When neutral antisite gallium on the nitrogen sublattice (next to 2 Al and 2 Ga) in Al₂GaN₃ in #119 (54-atom cell) is calculated with HSE06, the calculated widest gap near the Fermi level is 1.661 eV, the calculated gap between filled and empty levels is 0.000 eV, the net spin moment of the cell is 2 μB and the largest spin moment on one atom is 0.347 μB. In experiments on Al2GaN3 (alloy, P63mc), the band gap is 4.87 eV (film, optical transmittance and reflectance).

We ran PBEsol on BeCdHg₂Te₄ in #121 and found that its bulk modulus is 46 GPa.

When neutral antisite gallium on the sulfur sublattice (5-fold site) in Ag₃Bi₃GaS₈ in #166 (30-atom cell, from the pure elements) is calculated with PET-MAD-S 1.6 (machine-learned potential), the defect formation energy is 0.36 eV.

When the (110) surface of AuZnGe in F-43m (8.6 Å film) is calculated with r2SCAN, the mean distance to the nearest neighbour is 2.575 Å, the distance between the film's outermost nuclei is 6.935 Å and the shortest distance between two atoms is 2.519 Å.

When a (010)-oriented surface of FeNi₄Pt₃ in #71 (3.7 Å film) is calculated with HSE06 (remark: doubtful: it includes the strain energy of another functional's geometry), the surface energy is 1.95 J/m².

We ran HSE06 on a (101)-oriented surface of AgPtZr₄ in #123 (9.5 Å film) (remark: doubtful: it includes the strain energy of another functional's geometry) and found that its surface energy is 1.95 J/m².

We ran SCAN+rVV10 on an ultrathin sheet of HfS₂Se₂Zr in #12 (2 layers) and found that its electron affinity is 5.20 eV.

We ran LDA on W substituting for Sc (5-fold site) in Sc8Ru2Al in Cm (1 in 24) and found that its density of states within about 0.4 eV of the Fermi level is 0.900 states/eV per atom.

We ran HSE06 on a (001)-oriented surface of Au₃Cu in #59 (9.8 Å film) (remark: doubtful: it includes the strain energy of another functional's geometry) and found that its surface energy is 0.90 J/m².

When neutral antisite lithium on the titanium sublattice (6-fold site) in FeLiO₆Ti₂ in #146 (40-atom cell) is calculated with r2SCAN+rVV10 (remark: not the ground state), the net spin moment of the cell is 17 μB and the largest spin moment on one atom is 3.736 μB.

When AgBr₁₂CuPd₂ in #12 is calculated with LDA, the density of states within about 0.4 eV of the Fermi level is 0.618 states/eV per atom and the energy of mixing from PdCuBr6 and PdAgBr6 in the C2/m structure is 2.798 meV/atom.

When a (112̄0)-oriented surface of BiInSe₂ in #160 (4.2 Å film) is calculated with r2SCAN, the ionization potential is 5.00 eV.

When an aluminum-on-gallium substitution (12-fold site) in CoGa₅Sr in #123 (1 in 20) is calculated with rev-vdW-DF2, the density of states within about 0.4 eV of the Fermi level is 0.437 states/eV per atom.

We ran AM05 on BiCsHIn in #156 (remark: without LO-TO splitting) and found that its top optical phonon is 1354 cm⁻¹.

When CdMgZr₆ in #65 is calculated with LAK (remark: doubtful: it includes the strain energy of another functional's geometry), the energy of mixing from MgZr3 and CdZr3 in the I4/mmm structure is 2.112 meV/atom.

When W substituting for Mo in MoVSe2Te2 in P3m1 (1 in 4) is calculated with PBEsol, the density of states within about 0.4 eV of the Fermi level is 0.295 states/eV per atom, the spin polarisation near the Fermi level is -25.10 %, the net spin moment of the cell is 3.405 μB and the largest spin moment on one atom is 1.136 μB.

We ran r2SCAN on Ga substituting for Ni in PdNiGe in P4/nmm (1 in 8) and found that its substitution energy is 2.01 eV.

We ran r2SCAN on Ca₂Cu₃Ge in #194 and found that its density of states within about 0.4 eV of the Fermi level is 0.394 states/eV per atom.

When Cl substituting for Sb in zinc-blende GaSb in F-43m (1 in 16) is calculated with B3PW91, the calculated widest gap near the Fermi level is 0.228 eV and the calculated gap between filled and empty levels is 0.000 eV. Experimentally, undoped GaSb (sphalerite, F-43m) has a band gap of 0.7 eV.

We ran HSE06 on the (110) surface of AgInSn2 in P4/mmm (11.7 Å film) and found that its density of states within about 0.2 eV of the Fermi level is 0.384 states/eV per atom.

We ran HSEsol on a (112̄0)-oriented slab of AgPdSn₂ (about 10 Å thick, with Ga for the outermost Sn) and found that its calculated band gap is 0.00 eV.

When Sb₄Se₃Te₃ in #71 is calculated with r2SCAN+rVV10 (remark: doubtful: it includes the strain energy of another functional's geometry), the energy of formation is 0.00 eV per atom.

We ran r2SCAN on an iron-on-nickel substitution (site 3 of 4) in GaNi₉Sc₂ in #123 (1 in 36) and found that its lattice constant a is 3.668 Å, its lattice constant c is 10.70 Å, its mean distance from the doped site to its 12 nearest neighbours is 2.613 Å and its change in volume per atom is 0.443 %.

When the (001) surface of RuP3 in P-1 (18.1 Å film) is calculated with HSEsol, the work function is 5.24 eV.

We ran r2SCAN on a neutral K vacancy (site 1 of 2) in K2TlSbCl6 in R3 (30-atom cell) and found that its mean outward shift of the defect site's first shell of neighbours is 0.171 Å and its largest shift of a host atom is 0.329 Å.

We ran PBEsol+U on a (100)-oriented surface of AgO₄VZn in #82 (7.6 Å film) and found that its calculated band gap is 2.32 eV.

We ran HSE06 on S₂Y in #12 and found that its volume is 22.8 Å³ per atom.

When a neutral titanium vacancy in Ba₃O₆Ti₂ in #139 (44-atom cell) is calculated with HSE06, the density of states within about 0.4 eV of the Fermi level is 0.144 states/eV per atom.

We ran SOGGA on rock-salt CHf in #225 and found that its density of states within about 0.4 eV of the Fermi level is 0.142 states/eV per atom.

We ran PET-MAD-S 1.6 (machine-learned potential) on a neutral Pt vacancy in Pt2Pd7 in P-62m (27-atom cell, Pd-rich) and found that its defect formation energy is 1.26 eV.

When a (100)-oriented slab of MgNi₂Si₂ (about 11 Å thick (on the ordered crystal's own axes)) is calculated with PBEsol, the lattice constant a is 3.818 Å, the lattice constant b is 9.457 Å, the mean distance to the nearest neighbour is 2.354 Å and the height between the outermost atoms is 9.937 Å.

When a (010)-oriented surface of CoTa in #63 (4.1 Å film) is calculated with AM05, the density of states within about 0.2 eV of the Fermi level is 1.463 states/eV per atom.